Q: What does r2SCAN give for ScCo2 (Fd-3m)?
A: The energy of antiparallel relative to parallel spins with identical cell and atomic positions is 91.4 meV per magnetic atom, the Δ(E_AFM − EFM) per +1% volumetric strain is 0.89 meV per magnetic atom, the volume expansion with ferromagnetically aligned spins relative to antiferromagnetically aligned spins is 0.50 % and the moment magnitude with parallel spin alignment relative to that with antiparallel alignment is 1.15.

Q: What does r2SCAN+U give for trigonal MnPd2O6 (P-31m)?
A: The ΔEf is -0.93 eV per atom.

Task: estimate the an independent-particle absorption spectrum (r2SCAN+rVV10, shifted to HSE06's gap) result for tetragonal MgIn2Te4 (I-4) (gap: HSE06, wavelength: 589, thickness: 500).
Answer: calculated optical absorption edge minus bandgap 0.04 eV, 589 nm refractive index 3.30 and double refraction for 589 nm light 0.028

Task: estimate the r2SCAN+U+rVV10 result for orthorhombic KNiCrF6 (Imma).
Answer: maximum on-site magnetic moment 2.38 μB, magnetisation μ0M 0.09 T and min(E_non-FM) − EFM -9 meV per magnetic atom

Task: estimate the r2SCAN result for rhombohedral Mn6RuOs (R-3m).
Answer: mean atomic volume 14.0 Å³/atom

Task: estimate the r2SCAN with spin-orbit coupling in second variation result for Sr2MnTeO6 (Fm-3m).
Answer: μ_orb of the most magnetic atom (r2SCAN) 0.000 μB

Task: estimate the r2SCAN+U fit to orders, Monte Carlo result for inverse spinel NiFe2O4 (Imma) (transition: Curie).
Answer: Curie temperature from exchange parameters fitted to energies of magnetic configurations 714 K
Experimentally, NiFe2O4 (spinel, Fd-3m) has a Curie temperature of 858 K (inverse spinel).

Q: What does r2SCAN+rVV10 give for tetragonal Rb2ReI2Br4 (I4/m)?
A: The maximum on-site magnetic moment is 1.97 μB, the magnetisation μ0M is 0.00 T and the min(E_non-FM) − EFM is -18 meV per magnetic atom.

Task: estimate the r2SCAN result for cubic Sc4Hf3Os9 (Pm-3m).
Answer: mean atomic volume 16.3 Å³/atom

Q: What does r2SCAN+rVV10 give for monoclinic Na2RuNbO6 (C2/m)?
A: The mean atomic volume is 11.2 Å³/atom.

Task: estimate the r2SCAN result for Cs2Pb2Te3 (I213).
Answer: ΔEf -0.77 eV per atom

Task: estimate the r2SCAN result for hexagonal Mn2P.
Answer: ΔEf -0.54 eV per atom

Task: estimate the r2SCAN+rVV10 result for NiCl3 (R-3) (remark: the magnetic order is undecided).
Answer: net magnetization 0.00 Bohr magnetons per atom

Task: estimate the r2SCAN result for orthorhombic MoFe3B2 (Fmm2).
Answer: maximum on-site magnetic moment 2.52 μB, magnetisation μ0M 0.00 T, absolute spin polarisation at the Fermi level 0.0 % and min(E_non-FM) − EFM -5 meV per magnetic atom

Q: What does HSE06 give for CsCu3Se2 (C2/c)?
A: The calculated smallest direct band-gap energy Eg,dir is 3.17 eV, the ρ is 4.08 g cm⁻³ and the energy above the convex hull of competing phases is 38 meV/atom.

Task: estimate the r2SCAN+rVV10 result for orthorhombic Tl2Ag2SiS4 (Fddd).
Answer: mean atomic volume 23.4 Å³/atom

Q: What does r2SCAN give for rhombohedral Ti2Mo2N3 (R-3m)?
A: The ρ is 7.41 g cm⁻³, the atomization energy per atom is 6.24 eV per atom and the Fermi-level density of states is 0.37 per eV per atom.

Q: What does PBE give for Li2MnS2 (Ibam)?
A: The ρ is 2.64 g cm⁻³ and the atomization energy per atom is 3.69 eV per atom.

Task: estimate the PBEsol against the same mixture result for monoclinic Ba2Pt3O8 (C2/m) (compare: mixture).
Answer: PBEsol energy relative to the mixture of competing phases 32 meV/atom

Task: estimate the r2SCAN result for tetragonal CuN3 (I41/amd).
Answer: calculated bandgap 1.38 eV
As measured, CuN3 (I41/a) has a band gap of 4.17 eV.

Task: estimate the r2SCAN result for FeCo3Al2 (P-3m1).
Answer: maximum on-site magnetic moment 2.90 μB, magnetisation μ0M 0.88 T, absolute spin polarisation at the Fermi level 28 % and min(E_non-FM) − EFM 59 meV per magnetic atom

Task: estimate the r2SCAN result for orthorhombic Li2CrH4 (Pbam).
Answer: ρ 2.07 g cm⁻³, energy above the convex hull of competing phases 1 meV/atom, atomization energy per atom 2.55 eV per atom and Fermi-level density of states 0.12 per eV per atom

Q: What does r2SCAN+rVV10 with independent particles and HSE06's gap, where absorption reaches 1 per μm give for tetragonal KCaBi (P4/nmm) (gap: HSE06, wavelength: 589, thickness: 500) (remark: by direct transitions alone, 0.20 eV above the indirect gap)?
A: The photon energy at which the absorption coefficient reaches 1 μm⁻¹ is 1.67 eV.

Q: What does r2SCAN+rVV10 give for orthorhombic BaPd3Zn5 (Cmcm)?
A: The net magnetization is 0.00 Bohr magnetons per atom.

Task: estimate the r2SCAN result for cubic Mg2PtSi (Fm-3m).
Answer: mean atomic volume 16.2 Å³/atom
In the lab, Mg2PtSi (P63/mmc) shows a volume of 16.73 Å³/atom (diffraction).

Task: estimate the r2SCAN result for orthorhombic CaAuGa (Pnma).
Answer: ΔEf -0.77 eV per atom

Task: estimate the HSE06 result for Cs2Ag2BeP2 (C2/m).
Answer: calculated bandgap 2.61 eV

Task: estimate the r2SCAN+rVV10 result for monoclinic Dy3B8S11Cl3 (P21/m).
Answer: mean atomic volume 20.3 Å³/atom

Task: estimate the r2SCAN result for orthorhombic ZrTi2TaB6 (Amm2).
Answer: modulus of elasticity in shear 234 GPa and tensile modulus 537 GPa

Q: What does DD-RSH-CAM with spin-orbit coupling give for orthorhombic (NH4)2(Br3)Br (P2221)?
A: The calculated bandgap is 4.43 eV.

Q: What does rev-vdW-DF2 give for cubic LiRuGa2 (Fm-3m)?
A: The mean atomic volume is 13.8 Å³/atom.
Experiment gives it a volume of 14.03 Å³/atom (diffraction).

Task: estimate the r2SCAN result for monoclinic Cu2GeSe3 (Cm).
Answer: mean atomic volume 21.8 Å³/atom
Experiment gives Cu2GeSe3 (Cc) a volume of 21.48 Å³/atom (293 K, diffraction).